DFT results

* RuTiSr₂O₆ (I4/m), under uniaxial strain of -1.5% in the [001] direction: GGA-PBEsol lattice constant a 5.529 Å, lattice constant c 7.703 Å, density 5.926 g/cm³, mean distance to the nearest neighbour 2.082 Å, shortest distance from O to its first shell of neighbours 1.913 Å, longest distance from O to its first shell of neighbours 1.965 Å
* CdCl2 (R-3m): PBE+D3(BJ) lattice constant a 3.856 Å, lattice constant c 17.57 Å, density 4.034 g/cm³, mean distance to the nearest neighbour 2.652 Å [measured: a = 3.85, c = 17.46 Å (CdCl2 type), density 4.047 g/cm³ (hexagonal, 298 K)]
* 1T-PdTe₂: r²SCAN lattice constant a 4.066 Å, lattice constant c 5.252 Å, density 7.987 g/cm³, mean distance to the nearest neighbour 2.720 Å, shortest distance from Pd to its first shell of neighbours 2.720 Å, longest distance from Pd to its first shell of neighbours 2.720 Å [measured: a = 4.03, c = 5.12 Å (CdI2 type (C6)), density 8.3 g/cm³ (Cd(OH)2 (C6) type, single crystal, X-ray density)]
* GaB₂N₃ (Imm2), ε_biax = +1.6% in the (001) plane: GGA-PBEsol lattice constant a 2.767 Å, lattice constant b 8.364 Å, lattice constant c 3.920 Å, density 4.881 g/cm³, mean distance to the nearest neighbour 1.632 Å, shortest distance from N to its first shell of neighbours 1.579 Å
* TiSi₂C₃ (I4̄m2): GGA-PBE lattice constant a 3.165 Å, lattice constant c 13.67 Å, density 3.397 g/cm³, mean distance to the nearest neighbour 1.927 Å, shortest distance from Ti to its first shell of neighbours 2.028 Å, longest distance from Ti to its first shell of neighbours 2.028 Å
* GeSb2SeTe3 (Imm2), at 2 GPa: r²SCAN lattice constant a 5.877 Å, lattice constant b 5.989 Å, lattice constant c 11.91 Å, density 6.161 g/cm³, mean distance to the nearest neighbour 2.761 Å, shortest distance from Se to its first shell of neighbours 2.435 Å
* Sb (Pm3̄m): GGA-PBE lattice constant a 3.116 Å, density 6.684 g/cm³, mean distance to the nearest neighbour 3.116 Å [measured: a = 3.16 Å (diffraction); Sb (grey, R-3m): density 6.68 g/cm³ (293 K)]
* Pt₄MoZrSi₆ (Pm), under uniaxial strain of -0.75% in the [001] direction: GGA-PBEsol lattice constant a 5.508 Å, lattice constant b 3.563 Å, lattice constant c 9.283 Å, density 10.35 g/cm³, mean distance to the nearest neighbour 2.454 Å, shortest distance from Si to its first shell of neighbours 2.403 Å
* α-Nb₂C (Pnma), under uniaxial strain of +0.8% in the [010] direction: GGA-PBEsol lattice constant a 10.83 Å, lattice constant b 3.093 Å, lattice constant c 4.932 Å, density 7.954 g/cm³, mean distance to the nearest neighbour 2.169 Å, shortest distance from Nb to its first shell of neighbours 2.169 Å [measured: unstrained Nb2C (Fe2N type, P63/mmc): density 7800 kg/m³]
* PtCo₃Fe₄ (Cmmm), under uniaxial strain of -2% in the [010] direction: GGA-PBEsol lattice constant a 6.514 Å, lattice constant b 7.542 Å, lattice constant c 3.777 Å, density 10.65 g/cm³, mean distance to the nearest neighbour 2.444 Å, shortest distance from Fe to its first shell of neighbours 2.400 Å
* SnHfS₄ (Cmmm): GGA-PBE lattice constant a 8.559 Å, lattice constant b 8.712 Å, lattice constant c 3.763 Å, density 5.035 g/cm³, mean distance to the nearest neighbour 2.523 Å, shortest distance from Sn to its first shell of neighbours 2.533 Å
* RbCsO (F4̄3m): GGA-PBEsol lattice constant a 6.894 Å, density 4.751 g/cm³, mean distance to the nearest neighbour 2.985 Å, shortest distance from O to its first shell of neighbours 2.985 Å, longest distance from O to its first shell of neighbours 2.985 Å
* In₃Sc₂BN₆ (Cm): GGA-PBE lattice constant a 12.27 Å, lattice constant b 3.515 Å, lattice constant c 7.811 Å, density 5.317 g/cm³, mean distance to the nearest neighbour 1.951 Å, β of the conventional cell 101.1 °
* ordered Al₀.₅Ga₁.₅O₃ (R3): GGA-PBE lattice constant a 4.996 Å, lattice constant c 13.49 Å, density 5.674 g/cm³, mean distance to the nearest neighbour 1.925 Å, shortest distance from Al to its first shell of neighbours 1.897 Å, longest distance from Al to its first shell of neighbours 1.986 Å
* Pb2SnTiO6 (P4/mmm): GGA-PBEsol lattice constant a 4.010 Å, lattice constant c 7.967 Å, density 8.774 g/cm³, mean distance to the nearest neighbour 2.131 Å
* Ca₂SbVO₆ (I4/m): GGA-PBE lattice constant a 5.511 Å, lattice constant c 7.951 Å, density 4.797 g/cm³, mean distance to the nearest neighbour 2.082 Å
* Sn₃Se₄S₂, two-dimensional crystal: r²SCAN lattice constant a 6.547 Å, lattice constant b 11.34 Å, mean distance to the nearest neighbour 2.639 Å, height between the outermost atoms 3.180 Å, shortest distance from S to its first shell of neighbours 2.583 Å, longest distance from S to its first shell of neighbours 2.603 Å
* SrMg2CO (P3m1): GGA-PBEsol lattice constant a 3.735 Å, lattice constant c 6.405 Å, density 3.524 g/cm³, mean distance to the nearest neighbour 2.316 Å, shortest distance from Mg to its first shell of neighbours 2.226 Å, longest distance from Mg to its first shell of neighbours 2.237 Å
* AuInO (Cmme), at 1.5 GPa: GGA-PBE lattice constant a 6.339 Å, lattice constant b 8.493 Å, lattice constant c 4.626 Å, density 8.742 g/cm³, mean distance to the nearest neighbour 2.142 Å, shortest distance from In to its first shell of neighbours 2.366 Å
* ordered W₀.₅Mo₀.₅O₃ (P4/mmm), at 6 GPa: GGA-PBE lattice constant a 5.366 Å, lattice constant c 3.794 Å, density 5.713 g/cm³, mean distance to the nearest neighbour 1.894 Å, shortest distance from W to its first shell of neighbours 1.897 Å, longest distance from W to its first shell of neighbours 1.902 Å
* Si₅C₃Ge₂ (Imm2), ε_biax = +3% in the (001) plane: r²SCAN lattice constant a 3.425 Å, lattice constant b 17.52 Å, lattice constant c 4.798 Å, density 3.711 g/cm³, mean distance to the nearest neighbour 2.029 Å, shortest distance from Ge to its first shell of neighbours 2.292 Å
* TiAgAl2 (P4/mmm), at 1.5 GPa: GGA-PBE lattice constant a 4.101 Å, lattice constant c 3.815 Å, density 5.426 g/cm³, mean distance to the nearest neighbour 2.801 Å, shortest distance from Ti to its first shell of neighbours 2.801 Å, longest distance from Ti to its first shell of neighbours 2.900 Å
* Al₈IrCo₂Fe (P4/mmm), at 4 GPa: GGA-PBEsol lattice constant a 5.619 Å, lattice constant c 5.629 Å, density 5.435 g/cm³, mean distance to the nearest neighbour 2.422 Å, mean distance from the Ir site to its 8 nearest neighbours 2.493 Å
* RuSr₂O₂S₂ (Imm2), ε_biax = +1% in the (001) plane: r²SCAN lattice constant a 3.887 Å, lattice constant b 4.636 Å, lattice constant c 14.41 Å, density 4.763 g/cm³, mean distance to the nearest neighbour 2.314 Å, shortest distance from S to its first shell of neighbours 2.383 Å
* Zr₂NbO₆ (P3̄m1), ε_biax = -1% in the (112̄0) plane: GGA-PBE lattice constant a 3.575 Å, lattice constant c 8.710 Å, density 6.334 g/cm³, mean distance to the nearest neighbour 2.166 Å, shortest distance from Zr to its first shell of neighbours 2.188 Å, longest distance from Zr to its first shell of neighbours 2.219 Å
* bct Sn (I4/mmm): GGA-PBEsol lattice constant a 3.914 Å, lattice constant c 3.421 Å, density 7.522 g/cm³, mean distance to the nearest neighbour 3.254 Å [measured: a = 3.182, c = 5.831 Å (diffraction); Sn (β (white, body-centred tetragonal), I41/amd): density 7.29 g/cm³]
* MoVN₂ (P6̄m2), ε_biax = -0.5% in the (0001) plane: GGA-PBEsol lattice constant a 2.766 Å, lattice constant c 10.94 Å, density 8.013 g/cm³, mean distance to the nearest neighbour 2.084 Å, shortest distance from N to its first shell of neighbours 2.044 Å, longest distance from N to its first shell of neighbours 2.160 Å
* Ni2GeSi (Pmc21), +1% uniaxial strain along [001]: GGA-PBE lattice constant a 3.396 Å, lattice constant b 5.743 Å, lattice constant c 5.346 Å, density 6.947 g/cm³, mean distance to the nearest neighbour 2.323 Å, shortest distance from Si to its first shell of neighbours 2.295 Å
* double perovskite ScBa₂SbO₆: GGA-PBE lattice constant a 8.290 Å, density 6.265 g/cm³, mean distance to the nearest neighbour 2.214 Å [measured: a = 8.2 Å (powder X-ray diffraction); ScBa2SbO6 (tetragonal): density 6.54 g/cm³]
* Ga₂Th (I4₁/amd), ε_biax = -0.8% in the (001) plane: r²SCAN lattice constant a 4.234 Å, lattice constant c 14.70 Å, density 9.363 g/cm³, mean distance to the nearest neighbour 2.706 Å, shortest distance from Th to its first shell of neighbours 3.233 Å, longest distance from Th to its first shell of neighbours 3.242 Å [measured: unstrained Ga2Th (α-Si2Th type, I41/amd): a = 4.247, c = 14.701 Å]
* V₂WNbO₈ (P2/m): GGA-PBE lattice constant a 4.747 Å, lattice constant b 2.937 Å, lattice constant c 9.493 Å, density 6.358 g/cm³, mean distance to the nearest neighbour 1.972 Å, β of the conventional cell 91.31 °
* GeZrO₄ (P4̄m2), at 4 GPa: GGA-PBEsol lattice constant a 3.416 Å, lattice constant c 5.303 Å, density 6.114 g/cm³, mean distance to the nearest neighbour 1.945 Å, mean distance from the Ge site to its 8 nearest neighbours 2.145 Å